First-principles data

* ScMnGe [P-62m]: r2SCAN volume 17.3 Å³/atom
* MgCd2WO6 [R3]: HSEsol volume 11.8 Å³/atom
* CrW₂B₆ [Cmcm], spin-restricted: PBE volume 9.2 Å³/atom
* trilithium niobate (Li₃NbO₄) [I-42m], spin-restricted: r2SCAN volume 11.3 Å³/atom [experimental value: Li3NbO4 (C2/m): volume 9.48 Å³/atom (300 K, diffraction)]
* LaMnO3 [R-3c]: r2SCAN+U volume 12.1 Å³/atom [experimental value: volume 11.80 Å³/atom (diffraction)]
* Pd₃Cs₂S₄ [Fmmm]: PBE volume 28.3 Å³/atom [experimental value: Pd3Cs2S4 (C2/m): volume 25.94 Å³/atom (diffraction)]
* bismuth(III) iodide (BiI₃) [P2₁]: PBE volume 58.7 Å³/atom [experimental value: BiI3 (R-3): volume 42.23 Å³/atom (diffraction)]
* BiCaNa [Pnma]: r2SCAN+rVV10 volume 30.1 Å³/atom
* ScLi₄SbO₆ [C2]: r2SCAN volume 9.7 Å³/atom
* lithium metaniobate (LiNbO₃) [Cmme]: r2SCAN volume 18.5 Å³/atom [experimental value: LiNbO3 (R3c): volume 10.62 Å³/atom (300 K, diffraction)]
* Ni₂Li₃O₅ [C2]: r2SCAN+U volume 8.1 Å³/atom
* Gd4MgZn [P4/mmm]: PBE volume 28.5 Å³/atom